When MgO (Fm-3m) is measured, the bulk modulus is 167 GPa (room temperature or extrapolated to static limit). We ran AM05 on rock salt MgO and found that its B0 is 154 GPa.
When YAl2 (Fd-3m) is measured, the bulk modulus is 80 GPa. We ran RPBE on YAl2 (Fd-3m) and found that its B0 is 76 GPa.
Experiment gives Bi2Ga4O9 (Pbam) a bulk modulus of 102 GPa (synchrotron powder XRD in diamond anvil cell). We ran AM05 on Bi2Ga4O9 (Pbam, #55) and found that its B0 is 90 GPa.
Experimentally, Br3CsPb (Pnma) has a bulk modulus of 17.5 GPa (orthorhombic perovskite, 300 K, high-pressure synchrotron powder XRD). We ran r2SCANh on orthorhombic Br3CsPb (Pnma, #62) and found that its B0 is 19 GPa.
Measurements on Si3Ti5 (P63/mcm) find a bulk modulus of 140 GPa (single crystal, Hill average of elastic constants measured by resonance). We ran vdW-DF2 on D88 Si3Ti5 and found that its B0 is 123 GPa.
In the lab, NZr (Fm-3m) shows a bulk modulus of 249 GPa (cubic rocksalt). When rock salt NZr is calculated with r2SCAN+D4, the B0 is 267 GPa.
We ran AM05 on blue gold (AuIn2) and found that its B0 is 66 GPa.
As measured, CCdO3 (R-3c) has a bulk modulus of 97 GPa (calcite structure, powder, 300 K, high-pressure energy-dispersive XRD). We ran PBE0 on calcite-type CCdO3 and found that its B0 is 101 GPa.
When Rb2CuCl4 (Cmce) is calculated with r2SCAN+D3, the B0 is 20 GPa.
When CSnZr2 MAX phase is calculated with PBE+D3, the B0 is 139 GPa.
Experimentally, CNb (Fm-3m) has a bulk modulus of 307 GPa (initial value from lattice parameter compression, shock-based marker pressure scale, high-pressure X-ray diffraction). We ran SCAN on cubic CNb and found that its B0 is 315 GPa.
In the lab, Gd (P63/mmc) shows a bulk modulus of 38 GPa (293 K, adiabatic). We ran HSEsol on hcp Gd (P6_3/mmc, #194) and found that its B0 is 40 GPa.